DFT results

| Compound | Symmetry | Case | Method | Result | measured |
|---|---|---|---|---|---|
| MnTiO₃-I | - | - | vdW-DF3-opt2 | cell volume per atom 10.6 Å^3/atom | volume 10.89 Å³/atom (diffraction) |
| 1T-NiTe₂ | - | - | optB86b-vdW | cell volume per atom 22.6 Å^3/atom | volume 22.94 Å³/atom (diffraction) |
| rock salt CeS | - | - | r2SCAN | G (polycrystalline average) 45.0 GPa; isotropic Young's modulus 113 GPa; Poisson coefficient ν in the isotropic approximation 0.254; C11 200 GPa; C12 14.9 GPa; C13 14.9 GPa | - |
| ordered Ba₀.₅Sr₀.₅TiO₃ | #225 | r2SCAN-optimized structure | HISS | computed minimum direct energy gap 3.98 eV | Ba0.5Sr0.5TiO3 (alloy, Pm-3m): smallest direct gap 3.96 eV (film, optical transmittance) |